Compound  Space group  System  Functional  Remark  Result  measured
HfCoSi  Pnma  (010)-oriented surface, slab thickness = 7.6 Å  r²SCAN  -  density of states N(E) averaged over approximately E_F ± 0.2 eV 0.659 states/eV per atom  -
Ti2In5  P4/mbm  -  r²SCAN  -  lattice parameter a 10.03 angstrom; c 2.990 angstrom; mass density 7.399 g/cm3; mean NN distance 2.971 angstrom; min. internuclear distance 2.946 angstrom  a = 10.004, c = 2.998 Å (single crystal, X-ray diffraction)
Ba2AgO3  Immm  -  r²SCAN+rVV10  -  density of states N(E) averaged over approximately E_F ± 0.4 eV 0.111 states/eV per atom  -
CdHg2ZnS4  R3m  substitutional aluminum impurity at the zinc site (AlZn), 1-in-4 replacement  r²SCAN+D3(BJ)  doubtful: it includes the strain energy of another functional's geometry  ΔE_sub 0.10 eV  -